{"formula": "TaVO5", "sg": "P21/m", "case": "N_O defect (next to 1 V), dopant: N, 5%", "xc": "r2SCAN+D3(BJ)-ATM", "net spin moment of the cell [μB]": 1, "largest spin moment on one atom [μB]": 0.509}
{"formula": "In2AlP3", "sg": "Imm2", "xc": "PW91", "calculated band gap [eV]": 1.38}
{"formula": "Ca3CTe", "sg": "Pm-3m", "xc": "MACE-MPA-0 (machine-learned potential)", "shear modulus (Hill average) [GPa]": 26.21, "Young's modulus (Hill average) [GPa]": 64.77, "elastic constant C11 [GPa]": 70.36, "elastic constant C12 [GPa]": 25.99, "elastic constant C44 [GPa]": 29.30, "Poisson's ratio (Hill average)": 0.235}
{"formula": "2H-WS2", "sg": "P63/mmc", "case": "+2.4% biaxial strain in the (0001) plane", "xc": "LDA", "calculated widest gap near the Fermi level [eV]": 0.723, "calculated gap between filled and empty levels [eV]": 0.723, "observed": "unstrained WS2 (P63/mmc): band gap 1.4 eV (bulk, indirect)"}
{"formula": "Co2Ni2Cu", "sg": "R-3m", "case": "(10-11) surface, 8.5 Å film", "xc": "PBEsol", "surface energy [J/m2]": 2.68}
{"formula": "MgGeO3", "sg": "C2/m", "xc": "rigid-ion Morse (force field)", "remark": "without LO-TO splitting", "top optical phonon [cm-1]": 871, "observed": "MgGeO3 (R-3): highest zone-centre phonon 719 cm⁻¹ (powder, 293 K, Raman spectroscopy)"}
{"formula": "zinc-blende ZnSe", "case": "(110) slab, 12.0 Å thick film", "xc": "LDA", "remark": "doubtful: it includes the strain energy of another functional's geometry", "surface energy [J/m2]": 0.52, "observed": "surface energy 0.6 J/m² ((110) face, fracture energy, fracture experiments)"}
{"formula": "ordered Ga0.5Al1.5O3", "sg": "R3", "case": "Sn_Al defect (site 1 of 3), 1 of 12 replaced", "xc": "PBEsol", "lattice constant a [Å]": 4.908, "lattice constant c [Å]": 13.22, "mean distance from the doped site to its 6 nearest neighbours [Å]": 2.156, "change in volume per atom [%]": 3.984}
{"formula": "FeCoNi", "sg": "Imm2", "case": "(010) slab, 8.8 Å thick film", "xc": "PBEsol", "work function [eV]": 4.76}
{"formula": "LaYSc2O6", "sg": "Cm", "case": "(010) surface, 3.5 Å film", "xc": "HSE06", "calculated band gap [eV]": 4.24}
{"formula": "orthorhombic OsB2", "xc": "PBE", "remark": "doubtful: it includes the strain energy of another functional's geometry", "energy of formation [eV/atom]": -0.21}
{"formula": "MgPb7S8", "sg": "P2/m", "case": "Ga substituting for Pb (site 3 of 5), 7.14% Ga", "xc": "PBEsol", "calculated gap between filled and empty levels [eV]": 0.000}